Simulation summary

Compound; Symmetry; lab value; Method; Result
BiTa₇V₇ReO₄₀; Cm, #8; -; r²SCANh; formation energy from the elements -2.64 eV atom⁻¹
ordered CdGe₀.₅Si₀.₅As₂; I4̄2m, #121; -; HSE06; computed band-gap energy 0.00 eV
TiMo₂Au(001) slab; P4/nmm, #129; -; r2SCAN; ΔE_ads of undissociated H₂O at the r²SCAN level -0.31 eV
CsYCu₂OI₄; C2/m, #12; -; r2SCAN; atomic volume 32.4 Å³ per atom
BaY₄Ga₄; Pmmn, #59; -; r²SCAN+rVV10; "surface energy of the most stable facet and termination 0.36 J m-2; work function of the most stable termination of the lowest-energy surface 2.44 eV"
Ni; Fm-3m; bulk modulus 176 GPa (fcc, polycrystal); r2SCAN; K0 219 GPa
SrCa2Cd2S5; R3m; -; G0W0 from r²SCAN (with r²SCAN's spin-orbit coupling added); "smallest direct bandgap in single-shot GW (G₀W₀) with spin–orbit effects 3.88 eV; computed direct QP gap minus fundamental QP gap (G_0W_0, SOC included) 0.00 eV"
Fe₂AlB₂; Pbam, #55; Fe2AlB2 (Cmmm): bulk modulus 162.4 GPa (298 K, mechanical resonance); r2SCAN; K0 246 GPa
Hf₂SnO₆; Pbcn, #60; -; r2SCAN; "electron self-trapping energy 0.59 eV; energy of the self-trapped electron level below the conduction band edge 1.92 eV; self-trapping energy of a metal- or metalloid-centered electron polaron 0.59 eV"
Sm₅Pt₂Sb; I4/mcm, #140; -; r2SCAN; K0 67 GPa
CdInAsTe; R3m, #160; -; HSE06; computed band-gap energy 0.38 eV
Co₅Rh₆Ge(202̄1) slab; P3̄m1, #164; -; r2SCAN; work function φ 4.91 eV